Task: estimate the DFT (PBE) result for ScInN2 in P3m1.
Answer: G_VRH 48.11 GPa, Young's modulus (Voigt–Reuss–Hill average) 128.4 GPa, elastic constant C11 212.1 GPa, elastic constant C12 110.1 GPa and elastic constant C13 94.11 GPa

Q: What does PET-MAD-S 1.6 (machine-learned potential) give for Nb2Si2CN in P4mm?
A: The G_VRH is 95.80 GPa, the Young's modulus (Voigt–Reuss–Hill average) is 251.4 GPa, the elastic constant C11 is 349.6 GPa, the elastic constant C12 is 193.1 GPa, the elastic constant C13 is 149.8 GPa and the elastic constant C33 is 327.0 GPa.

Task: estimate the PET-OMAD-S (machine-learned potential) result for Sr4SeO3 in Pm-3m.
Answer: G_VRH 44.79 GPa, Young's modulus (Voigt–Reuss–Hill average) 109.1 GPa, highest Gamma-point phonon wavenumber of the calculated cell 286.1 cm^-1, polycrystalline Poisson's ratio ν (Hill average) 0.218, polycrystalline P-wave velocity 5.101 km s⁻¹ and transverse sound velocity vt of the polycrystalline aggregate 3.065 km s⁻¹

Q: What does PET-OMAD-S (machine-learned potential) give for MgCdTe2 in R3m?
A: The G_VRH is 11.12 GPa, the Young's modulus (Voigt–Reuss–Hill average) is 30.40 GPa, the elastic constant C11 is 56.68 GPa, the elastic constant C12 is 30.71 GPa, the elastic constant C13 is 27.06 GPa and the elastic constant C33 is 59.00 GPa.

Task: estimate the DFT (PBEsol) result for antifluorite potassium telluride.
Answer: G_VRH 6.98 GPa, Young's modulus (Voigt–Reuss–Hill average) 18.08 GPa, elastic constant C11 24.59 GPa, elastic constant C12 9.91 GPa and elastic constant C44 6.74 GPa

Q: What does PET-MAD-S 1.6 (machine-learned potential) give for Nb4Al2CN in P-3m1?
A: The G_VRH is 113.5 GPa, the Young's modulus (Voigt–Reuss–Hill average) is 281.1 GPa, the elastic constant C11 is 314.5 GPa, the elastic constant C12 is 103.0 GPa, the elastic constant C13 is 120.6 GPa and the elastic constant C33 is 296.7 GPa.

Task: estimate the DFT (PBE) result for AlInP2 in P-4m2.
Answer: G_VRH 38.34 GPa, Young's modulus (Voigt–Reuss–Hill average) 97.44 GPa, highest Gamma-point phonon wavenumber of the calculated cell 398.4 cm^-1, formation energy referenced to the F-43m phases of InP and AlP 15.57 meV atom⁻¹, polycrystalline Poisson's ratio ν (Hill average) 0.271 and polycrystalline P-wave velocity 5.812 km s⁻¹

Experimentally, MgSiO3 (R-3) has a shear modulus of 132 GPa (single crystal, Brillouin spectroscopy at room conditions), a C11 of 457 GPa (single crystal, Brillouin spectroscopy at room conditions), a C12 of 168 GPa (ilmenite, single crystal), a C13 of 70 GPa (ilmenite, single crystal) and a C33 of 382 GPa (ilmenite structure, 298 K). Experimentally, MgSiO3 (phase not stated) has a Young's modulus of 90 GPa (ceramic).
Task: estimate the PET-OMAD-S (machine-learned potential) result for ilmenite-type magnesium metasilicate.
Answer: G_VRH 124.7 GPa, Young's modulus (Voigt–Reuss–Hill average) 308.9 GPa, elastic constant C11 427.2 GPa, elastic constant C12 142.1 GPa, elastic constant C13 76.77 GPa and elastic constant C33 346.5 GPa